DFT results

According to PET-OMat-S (machine-learned potential), InPd2BiSb2 (#160) has a C44 of 16.44 GPa.
According to PET-OMat-S (machine-learned potential), Li2AlInTe4 (#82) has a ΔE_f of -0.69 eV/atom.
According to optB88-vdW, Mo2Se3Te (P3m1) (remark: doubtful: it includes the strain energy of another functional's geometry) has a ΔE_f of -0.53 eV/atom.
According to SevenNet-0 (machine-learned potential), lonsdaleite silicon ((0001) biaxial strain, ε = +1.2%) has an E_strain of 3.303 meV per atom and a direction-averaged in-plane stress σ_ip (positive for tension) of 2.102 GPa.
At the MACE-MPA-0 (machine-learned potential) level, AgNi4In (#187) shows a C11 of 132.8 GPa, a C12 of 221.6 GPa, a C13 of 52.17 GPa, a C33 of 290.8 GPa and a C44 of 10.86 GPa.
According to PBEsol, cubic BaBiO3 (Fm-3m) has an atomic volume of 16.6 Å^3/atom. Measurements on BaBiO3 (Fm-3m) find a volume of 16.90 Å³/atom (diffraction).
According to PBEsol, HgGa2 (#140) (with the lattice vectors of AuGa2) has a D(E) averaged from about 0.2 eV below to about 0.2 eV above E_F of 0.358 states/eV per atom.
At the PBEsol level, TaNbO5 (#10) ((001) biaxial strain, ε = -1.5%) shows an electron effective mass of 0.52 mₑ.